When InGaAs2 (R-3m) is calculated with vdW-DF-cx, the volume is 21.4 Å³ per atom.

When cubic F6 O4 Pb1 Zr3 (Fm3̄m, cubic) (under 4 GPa pressure) is calculated with PBEsol, the volume is 11.3 Å³ per atom.

We ran PET-MAD-S 1.6 (machine-learned potential) on tetragonal Ba1 Pt1 Si3 (I4mm, tetragonal) (uniaxial strain ε = -0.5% along [001]) and found that its volume is 19.7 Å³ per atom.

When PbAs2Sb2O9 (I4/mmm) (at 5 GPa) is calculated with PBE, the volume is 14.6 Å³ per atom.

As measured, ZrC (Fm-3m) has a volume of 12.98 Å³/atom (298 K, diffraction). When rocksalt ZrC (Fm3̄m, cubic) is calculated with PBE, the volume is 13.2 Å³ per atom.

We ran r²SCAN on cubic Cd2 Li1 Pd1 (Fm3̄m, cubic) (under 5 GPa pressure) and found that its volume is 16.2 Å³ per atom.

We ran PBEsol on monoclinic Nb2 O10 Ta1 V1 (Pm, monoclinic) (-2.25% biaxial strain parallel to (001)) and found that its volume is 13.0 Å³ per atom.

Measurements on unstrained Si3N4 (P31c) find a volume of 10.49 Å³/atom (diffraction). We ran SevenNet-0+D3(BJ) (machine-learned potential) on α-Si3N4 (P31c) (+2.4% biaxial strain in the (0001) plane) and found that its volume is 10.9 Å³ per atom.

We ran WC on monoclinic Hf1 Pt4 Si3 (Pm, monoclinic) and found that its volume is 16.2 Å³ per atom.

We ran PBEsol on monoclinic ordered Sn₀.₅Ge₀.₂₅Si₀.₂₅O₂ (P2/m, monoclinic) (-2% biaxial strain parallel to (001)) and found that its volume is 10.2 Å³ per atom.

In the lab, ZnS (P63mc) shows a volume of 19.81 Å³/atom (diffraction). When wurtzite ZnS (initial structure: wurtzite) is calculated with PBEsol, the volume is 19.2 Å³ per atom.

Measurements on unstrained Sb2Te3 (R-3m) find a volume of 31.24 Å³/atom (diffraction). We ran LDA on Sb2Te3 (Pnma) (+3% biaxial strain in the (100) plane) and found that its volume is 32.7 Å³ per atom.

We ran PBEsol on orthorhombic Ge1 Si4 Sn1 (Imm2, orthorhombic) (-0.75% biaxial strain parallel to (001)) and found that its volume is 22.4 Å³ per atom.

When rhombohedral Ag2 Ga1 Sr1 (R3̄m, rhombohedral) is calculated with PBE, the volume is 25.1 Å³ per atom.

When tetragonal Ba1 I4 Li2 (P4̄2m, tetragonal) is calculated with PET-OMAD-S (machine-learned potential), the volume is 44.1 Å³ per atom.

We ran PBE on rhombohedral Cu4 Mg3 O7 (R3m, rhombohedral) and found that its volume is 11.9 Å³ per atom.

Measurements on unstrained Ag (P63/mmc) find a volume of 17.81 Å³/atom (diffraction). When hcp Ag (P6₃/mmc, hexagonal) (-1.5% biaxial strain parallel to (112̄0)) is calculated with SevenNet-0 (machine-learned potential), the volume is 17.9 Å³ per atom.

When Ge2Si3C3Sn2 (R3m) (+2% biaxial strain in the (0001) plane) is calculated with LDA, the volume is 16.5 Å³ per atom.

We ran rev-vdW-DF2 on VSn2S6 (P-3m1) (at 2 GPa) and found that its volume is 20.0 Å³ per atom.

We ran LDA on orthorhombic Co1 Fe2 H6 Y1 (Amm2, orthorhombic) and found that its volume is 7.0 Å³ per atom.

We ran PET-MAD-S 1.6 (machine-learned potential) on tetragonal C1 Ge2 Si1 (P4̄m2, tetragonal) (-2% biaxial strain parallel to (001)) and found that its volume is 16.0 Å³ per atom.

In experiments on Ca1 O3 Ti1 (Pnma), the volume is 11.17 Å³/atom (diffraction). We ran PET-OMat-S (machine-learned potential) on rhombohedral Ca1 O3 Ti1 (R3m, rhombohedral) and found that its volume is 12.0 Å³ per atom.

When rhombohedral Lu4 O12 Ti3 (R3̄, rhombohedral) is calculated with r²SCAN, the volume is 11.1 Å³ per atom.

When rhombohedral ordered AlIn₀.₅Ga₀.₅O₃ (R3, rhombohedral) is calculated with LAK, the volume is 10.0 Å³ per atom.

When monoclinic S3 Zr1 (P2₁/m, monoclinic) (+2% biaxial strain parallel to (001)) is calculated with MACE-MPA-0+D3(BJ) (machine-learned potential), the volume is 21.3 Å³ per atom.

When trigonal ordered In₀.₅Ga₀.₁₂₅Sc₀.₃₇₅N (P3m1, trigonal) is calculated with PET-OMAD-S (machine-learned potential), the volume is 14.5 Å³ per atom.

We ran PBEsol on tetragonal ordered Sc₀.₅Al₀.₅N (P4/mmm, tetragonal) and found that its volume is 9.9 Å³ per atom.

Measurements on NiB (Cmcm) find a volume of 8.02 Å³/atom (diffraction). When CrB-type NiB is calculated with LDA, the volume is 7.7 Å³ per atom.

We ran PET-OMAD-S+D3(BJ) (machine-learned potential) on trigonal ordered W₀.₅Mo₀.₅Se₁.₅Te₀.₅ (P3m1, trigonal) (uniaxial strain ε = -1.6% along [0001]) and found that its volume is 19.5 Å³ per atom.

We ran MACE-MPA-0+D3(BJ) (machine-learned potential) on trigonal Ga2 N3 Y1 (P3m1, trigonal) and found that its volume is 13.6 Å³ per atom.

We ran LDA on trigonal As1 Ga3 P2 (P3m1, trigonal) (uniaxial strain ε = +2.25% along [0001]) and found that its volume is 20.7 Å³ per atom.

We ran rigid-ion Morse (force field) on tetragonal ordered Ge₀.₅Si₀.₅O₂ (I4₁md, tetragonal) (+0.5% biaxial strain parallel to (001)) and found that its volume is 9.0 Å³ per atom.